Computed values

Compound, Symmetry, System, Functional, Remark, Result, measured
AuCsC2, P42/mmc, -, PET-OMat-S+D3(BJ) (machine-learned potential), -, shear modulus (Hill average) 11.65 GPa; Young's modulus (Hill average) 30.41 GPa; elastic constant C11 164.1 GPa; elastic constant C12 3.54 GPa; elastic constant C13 4.41 GPa; elastic constant C33 11.99 GPa, -
AlWMo4, C2/m, +2% isotropic strain within the (001) plane, r2SCAN meta-GGA, -, volume 15.9 Å³ per atom, -
ZrPtGe2, P4/nmm, at 2 GPa, GGA-PBEsol, -, calculated band gap 0.00 eV, -
In3Ga2P2Sb3, C2, -, PET-MAD-S 1.6 (machine-learned potential), without LO-TO splitting, top optical phonon 328 cm⁻¹, -
HgAsSb, P3m1, -, GGA-PBEsol, -, lowest optical phonon at the zone centre (negative if imaginary) 73.24 cm⁻¹, -
NbW4Mo5, P4/mmm, +2% uniaxial strain along [001], PET-MAD-S 1.6 (machine-learned potential), -, "energy relative to the unstrained cell 5.086 meV/atom; uniaxial stress, positive in tension 5.229 GPa", -
VLiTe2, P63/mmc, -, HSE06 hybrid DFT, -, energy of formation -0.61 eV per atom, -
Pb4Ni3Pt2, P3m1, P = 3 GPa, HSE06 hybrid DFT, -, density of states within about 0.2 eV of the Fermi level 0.361 states/eV per atom, -
Mo8Nb2Ta, C2/m, +2% isotropic strain within the (001) plane, r2SCAN meta-GGA, -, "density of states within about 0.4 eV of the Fermi level 0.506 states/eV per atom; energy relative to the unstrained cell 13.77 meV/atom; mean in-plane stress, positive in tension 6.865 GPa", -
sodium niobate, P4mm, -, HSE06 hybrid DFT, -, energy of formation -2.63 eV per atom, "NaNbO3 (orthorhombic perovskite, Pbcm): formation enthalpy -1299 kJ/mol (powder, 298 K, oxide melt solution calorimetry with thermochemical cycle)"
MoWNbS6, P3m1, "+3% strain along [11-20], no Poisson relaxation", GFN1-xTB (tight binding), doubtful: it relaxed to a cell whose proportions differ from the given one's by over 8%, calculated band gap 0.00 eV, -
ZnMgO2, P3m1, uniaxial [11-20] strain of -3%, r2SCAN meta-GGA, -, volume 11.7 Å³ per atom, -
TiY3N, Pm-3m, -, GGA-PBEsol, -, volume 21.5 Å³ per atom, -
Hg2CdMgSe4, P-1, -1.2% isotropic strain within the (010) plane, r2SCAN meta-GGA, -, longest distance from Hg to its first shell of neighbours 2.501 Å; strain normal to the (010) plane 0.931 %, -
Au4Pd3Hf2, C2/m, uniaxial [010] strain of +0.8%, GGA-PBEsol, -, volume 16.6 Å³ per atom, -
bismuth selenide, P21/m, -, r2SCAN meta-GGA, -, median energy of the optical transitions 3.091 eV, -